According to vdW-DF-C09, Sr$_2$TiSnO$_6$ [I4/m, No. 87] (+3% uniaxial strain along [110], other dimensions held) has a theoretical bandgap energy of 2.67 eV. According to PET-OMat-S (machine-learned potential), SnSi2Ge3 [I-4m2] (+3% biaxial strain in the (001) plane) has a lowest zone-center optical phonon frequency (negative if imaginary) of 66.02 cm-1. At the PET-OMat-S (machine-learned potential) level, CuAu-ordered InGaP$_2$ [P-4m2, No. 115] (+1.5% uniaxial strain along [110]) shows a lowest zone-center optical phonon frequency (negative if imaginary) of 76.11 cm-1. According to PBE, Sc2InGaS6 [P-3m1] has a lowest zone-center optical phonon frequency (negative if imaginary) of 26.44 cm-1. According to PET-OMat-S (machine-learned potential), Ru2GeSi [P21] has a lowest zone-center optical phonon frequency (negative if imaginary) of 123.2 cm-1. According to r2SCAN+rVV10, InB7P8 [Pmm2] has an electronic DOS in a window of about ±0.4 eV centered on the Fermi energy of 0.076 states/eV per atom. At the GW (G0W0@PBE) level, ZnSiN$_2$ [P3m1, No. 156] (+2% uniaxial strain along [0001], other dimensions held) shows a theoretical lowest direct band-gap energy E$_{dir}$ of 1.588 eV. At the PBE level, an ultrathin sheet of HfPt$_2$SSe$_5$ (-1% uniaxial strain along a shortest lattice vector) shows an energy relative to the unstrained structure of 0.987 meV/atom and a uniaxial stress (tension positive) of -0.735 N/m. At the WC level, KGaSiO$_4$ [P6$_3$, No. 173] (remark: doubtful: it includes the strain energy of another functional's geometry) shows a formation energy per atom of -2.37 eV/atom. According to r2SCAN, orthorhombic MnAgF5 [Immm, no. 71] has a theoretical E$_{CBM}$ − E$_{VBM}$ over the mesh k-points only (may exceed the true E$_g$, taken as 0 if below 0.1 eV) of 0.00 eV. According to r2SCAN+rVV10, 2H-AgNiO2 [P63/mmc] has a Fermi-level density of states of 0.379 states/eV per atom, a DOS spin polarization near E$_F$ of 100 % and a maximum local spin moment of 0.966 μB. In experiments on AgNiO2 (2H hexagonal, charge-ordered sqrt3 x sqrt3 cell, P6322), the ordered moment is 1.522 μB (for Ni, 4 K, neutron powder diffraction). At the PBEsol level, wurtzite AlAs [P6$_3$mc, No. 186] shows a G$_{VRH}$ of 37.99 GPa, a Hill Young's modulus E$_H$ of 96.98 GPa, an elastic stiffness c11 of 128.2 GPa, an elastic stiffness c12 of 50.64 GPa and an elastic stiffness c13 of 36.43 GPa. Experiment gives AlAs (F-43m) a shear modulus of 42.4 GPa and a Young's modulus of 116 GPa.